First-principles data

VSe4 (space group C2/c) was studied in r²SCAN+rVV10, where its cell volume per atom equals 25.4 Å³/atom.
Within r2SCAN, Li2MnN2 (space group Ibam) is found to have a cell volume per atom of 10.0 Å³/atom.
Cs4FeN2I2 (space group Immm) was studied in r²SCAN+rVV10, where its cell volume per atom equals 40.3 Å³/atom.
Within r2SCAN, Li2ZnSiS4 (space group Pc) is found to have a cell volume per atom of 19.4 Å³/atom.
Within r²SCAN+rVV10, Pd3As5Br21 (space group P-1) is found to have a cell volume per atom of 31.9 Å³/atom.
Within r²SCAN+U, CaPbMn2O6 (space group Pmn2_1) is found to have a cell volume per atom of 11.1 Å³/atom.
TlC4N3 (space group R-3c) was studied in r²SCAN+rVV10, where its cell volume per atom equals 15.6 Å³/atom.
Within PBE, Lu4Ta2O11 (space group C2/m) is found to have a cell volume per atom of 12.3 Å³/atom.
BaBeGe2S6 (space group C2) was studied in r²SCANh, where its cell volume per atom equals 22.8 Å³/atom.
Experiment gives BeCl2 (Ibam) a volume of 22.58 Å³/atom (diffraction). BeCl2 (space group P21/c) was studied in r²SCAN+rVV10, where its cell volume per atom equals 20.6 Å³/atom.
Within r²SCAN+rVV10, Ca2CrRuO6 (space group P2_1/c) is found to have a cell volume per atom of 10.9 Å³/atom.
Within r2SCAN, Y3Fe7Ni2 (space group R-3m) is found to have a cell volume per atom of 15.5 Å³/atom.
PrRhAs (space group I4_1md) was studied in r2SCAN, where its cell volume per atom equals 21.5 Å³/atom.
CrVTe2I (space group Pnma) was studied in r²SCAN+rVV10, where its cell volume per atom equals 27.4 Å³/atom.
Hf5Si3B (space group P6_3/mcm) was studied in r²SCAN+rVV10, where its cell volume per atom equals 16.6 Å³/atom.
Within PBE, LaPdSi3 (space group I4mm) is found to have a cell volume per atom of 18.5 Å³/atom.